How well do first-principles methods describe Sr2Pd2Al (Fdd2)?

Volume
- calculated, PET-OMAD-S (machine-learned potential): 23.75 Å³/atom
- calculated, rev-vdW-DF2: 24.63 Å³/atom
- calculated, r2SCAN: 24.67 Å³/atom
- calculated, PBE: 25.12 Å³/atom
- calculated, PET-OMat-S (machine-learned potential): 25.15 Å³/atom
- calculated, PBEsol: 23.93 Å³/atom
- lab: 24.52 Å³/atom (293 K, diffraction)